Simulation summary

ScAlO3 perovskite / LAK / shear modulus (isotropic average) 132 GPa / E (polycrystalline average) 332 GPa / Poisson's ratio (polycrystalline average) 0.256 / C11 459 GPa / C12 157 GPa / C13 135 GPa [lab value: shear modulus 140 GPa (perovskite, isotropic aggregate)]
half-Heusler TiNiSn / LDA / bulk modulus 150 GPa [lab value: bulk modulus 124.9 GPa]